Computed values

Within HSE06, Ag2Cu2TiTe4 (space group I-42m) (+1.5% equibiaxial strain in (001)) is found to have a volume of 27.5 Å³ per atom. Within PBEsol, Zn2GeO4 (space group I-42m) is found to have a volume of 13.1 Å³ per atom. As measured, Zn2GeO4 (R-3) has a volume of 13.41 Å³/atom (diffraction). W4Si3Ge5 (space group Imm2) was studied in HSE06, where its volume equals 14.3 Å³ per atom. LaRh2NiB (space group P4/mmm) was studied in r²SCAN+rVV10, where its volume equals 14.7 Å³ per atom. ordered In0.25Ga0.75Te0.5S0.5 (space group P3m1) was studied in PET-OMat-S+D3(BJ) (machine-learned potential), where its volume equals 26.6 Å³ per atom. Within LDA, ordered Mg0.25Cd0.25Zn0.5O (space group Pmm2) is found to have a volume of 12.4 Å³ per atom. Co4Si (space group I4/m) was studied in PBEsol, where its volume equals 10.3 Å³ per atom. Within PET-OMAD-S (machine-learned potential), BaAg2S2 (space group P-3m1) is found to have a volume of 22.9 Å³ per atom. As measured, BaAg2S2 (P-3m1) has a volume of 23.97 Å³/atom (diffraction). Cd4SnS5 (space group Imm2) was studied in HSE06, where its volume equals 27.0 Å³ per atom. Within HSE06, NiPd5 (space group P-62m) is found to have a volume of 14.6 Å³ per atom. Within MS-PBEl, Y6NbO12 (space group R-3) is found to have a volume of 13.8 Å³ per atom. Hf3ZrCN3 (space group Pm-3m) (-0.8% equibiaxial strain in (110)) was studied in PBEsol, where its volume equals 11.6 Å³ per atom. Pd2AuZn (space group Cmmm) was studied in vdW-DF3-opt1, where its volume equals 14.9 Å³ per atom. BaSrLaTaO6 (space group Cm) was studied in PBEsol, where its volume equals 15.4 Å³ per atom. AgInI4 (space group I-4) (3 GPa) was studied in PBEsol, where its volume equals 33.4 Å³ per atom. CaLa2Te3 (space group P-3m1) was studied in HSE03, where its volume equals 33.3 Å³ per atom. Within r2SCAN, BeCd2Zn5Te8 (space group R3m) is found to have a volume of 29.4 Å³ per atom. Within r2SCAN, Sc2NiBi (space group Amm2) is found to have a volume of 21.1 Å³ per atom. PdNiIn (space group P4/nmm) was studied in r2SCAN, where its volume equals 15.9 Å³ per atom. Within r2SCAN, Be4CdTe5 (space group I-4m2) is found to have a volume of 24.9 Å³ per atom. Within HSE06, CaAuAgSiGe (space group C2221) is found to have a volume of 19.7 Å³ per atom. Within r2SCAN, Heusler ZrPd2Al (space group Fm-3m) is found to have a volume of 16.6 Å³ per atom. YSc2In2N5 (space group C2/m) was studied in PBEsol, where its volume equals 12.4 Å³ per atom. Within HSEsol, Mg3Hg4S5Se2 (space group R3m) is found to have a volume of 24.8 Å³ per atom. AlAgCu2 (space group P4mm) was studied in r2SCAN, where its volume equals 13.7 Å³ per atom. Within AM05, MgGaN (space group P4/nmm) is found to have a volume of 12.5 Å³ per atom. Cu2ZnBr4 (space group P-42m) (3 GPa) was studied in HISS, where its volume equals 23.5 Å³ per atom. TiTaSi2 (space group P2/m) was studied in PBEsol, where its volume equals 15.1 Å³ per atom. MgZr3 (space group P-6m2) was studied in HISS+SOC, where its volume equals 23.7 Å³ per atom. Within PET-OMat-S+D3(BJ) (machine-learned potential), CdI2-type SiS2 (space group P-3m1) (+1% uniaxial strain along [11-20]) is found to have a volume of 18.0 Å³ per atom. In the lab, unstrained SiS2 (I-42d) shows a volume of 21.34 Å³/atom (diffraction). Ga2AlNP2 (space group I-4m2) was studied in r2SCAN, where its volume equals 17.0 Å³ per atom. Sr2CuZnN (space group P4/mmm) was studied in HSE06, where its volume equals 22.0 Å³ per atom.